Simulation summary

compound; space group; case; theory; cell volume per atom [Å3/atom]; experimental value
HfNb7C2N6; Pmm2; -2.4% biaxial strain in the (100) plane; PET-OMat-S (machine-learned potential); 11; -
LiBiHfTiO6; F-43m; at 6 GPa; PET-OMat-S (machine-learned potential); 12; -
δ2-MoN; -; +4.5% uniaxial strain along [11-20]; PET-OMat-S (machine-learned potential); 10; unstrained MoN (P63mc): volume 10.01 Å³/atom (diffraction)
Ti₄ZnGeC₂; No. 187; +1% biaxial strain in the (10-10) plane; PET-MAD-S 1.6 (machine-learned potential); 14; -
InGa₄P₃As₂; No. 160; -; PET-OMat-S (machine-learned potential); 23; -
BiGa₂N₃; No. 8; -; DFT-PBE; 15; -
Mg₂TiSiO₆; No. 146; at 6 GPa; MACE-MPA-0 (machine-learned potential); 9; -
Al₂PSb; No. 123; -; optB88-vdW; 21; -